Computed values

Task: estimate the optB88-vdW result for rhombohedral CaSrTe₂ (R3̄m, no. 166).
Answer: relative energy vs. the P4/mmm polymorph -14.93 meV atom⁻¹

Task: estimate the LDA result for triclinic InLi₂SScSe₃ (P1, no. 1) (remark: doubtful: it includes the strain energy of another functional's geometry).
Answer: ΔEf -1.16 eV per atom

Task: estimate the HSE06 result for Sr2Cu2GeSi (P4mm) (remark: doubtful: it includes the strain energy of another functional's geometry).
Answer: ΔEf -0.34 eV per atom

Task: estimate the PET-MAD-S 1.6 (machine-learned potential) result for tetragonal La₄MgZn (P4/mmm, no. 123).
Answer: ΔEf -0.14 eV per atom

Q: What does HSE06 give for orthorhombic Cu₂PtRh (Cmmm, no. 65) (using the PtAgCu₂ cell parameters)?
A: The computed E_gap is 0.00 eV.

Q: What does PBEsol give for trigonal Cd₄Mg₂STe₅ (P3m1, no. 156)?
A: The ΔEf is -0.58 eV per atom.

Task: estimate the LDA result for tetragonal In₂SSn (I4̄2d, no. 122).
Answer: ΔEf -0.24 eV per atom

Task: estimate the r2SCAN result for trigonal As₂Ni₂Zr (P3̄m1, no. 164).
Answer: ΔEf -0.71 eV per atom

Task: estimate the r2SCAN-L result for Ti3Mg2 (R-3m) (-0.8% biaxial strain in the (0001) plane).
Answer: net spin moment 0.40 Bohr magnetons per atom

Q: What does r2SCAN give for cubic Cu₅La (F4̄3m, no. 216)?
A: The ΔEf is -0.09 eV per atom.
Experimentally, Cu5La (P6/mmm) has a formation enthalpy of -75.7 kJ/mol (298 K).

Task: estimate the SevenNet-0 (machine-learned potential) result for Rh3As2 (P-3m1).
Answer: mean atomic volume 16.0 Å³/atom

Q: What does PBEsol give for InGaAs2 (R-3m)?
A: The ΔEf is -0.09 eV per atom.

Q: What does PBEsol give for hexagonal MgO₂Zn (P6̄m2, no. 187) (pressure: 4 GPa)?
A: The computed direct gap Eg,dir is 2.039 eV.
In experiments on MgO2Zn (alloy, P63mc), the band gap is 4.5 eV (film).

Task: estimate the HSEsol result for tetragonal BiGa₂Ir₄Nb₄Sb (I4̄, no. 82).
Answer: K0 204 GPa

Q: What does PET-OMat-S (machine-learned potential) give for ZnCo3Al2 (P4/mmm) (remark: without LO-TO splitting)?
A: The ω_max(Γ) is 385 cm⁻¹.

Q: What does PBEsol give for alpha-tungsten?
A: The mean atomic volume is 15.7 Å³/atom.
In the lab, W (Im-3m) shows a volume of 15.85 Å³/atom (diffraction).

Task: estimate the AM05 result for MnCo4InGa2 (Pmmm).
Answer: net spin moment 0.59 Bohr magnetons per atom

Task: estimate the LDA result for ZrGa2Ge (I4/mmm).
Answer: ΔEf -0.48 eV per atom

Task: estimate the r2SCAN result for NiSi2 (I4/mcm) (on the lattice of NiAl2) (remark: doubtful).
Answer: ωp ∥ c 4.538 eV and ρ0 × λ (∥ c) 16.16 10⁻¹⁶ Ω m²
Experiment gives unstrained NiSi2 (Fm-3m) a plasma energy of 4.6 eV.

Q: What does PET-OMAD-S (machine-learned potential) give for NaKPdH2 (I4mm)?
A: The K0 is 19 GPa.

Task: estimate the AM05 result for trigonal In₂MgSrZn₂ (P3̄m1, no. 164).
Answer: mean atomic volume 23.2 Å³/atom

Task: estimate the LDA result for orthorhombic Al₃AsP₂ (Pmn2₁, no. 31) (remark: doubtful: it includes the strain energy of another functional's geometry).
Answer: ΔEf -0.56 eV per atom

Task: estimate the HSE06 result for orthorhombic FrHPt (Cmcm, no. 63).
Answer: computed direct gap Eg,dir 1.357 eV, Voigt–Reuss–Hill shear modulus 7.38 GPa, Hill-averaged Young's modulus 19.81 GPa, Poisson's ratio (Voigt–Reuss–Hill average) 0.343, polycrystalline longitudinal sound velocity 1.927 km s⁻¹ and aggregate shear-wave velocity VS 0.941 km s⁻¹

Q: What does r2SCAN give for KS (Immm)?
A: The static relative permittivity is 4.8.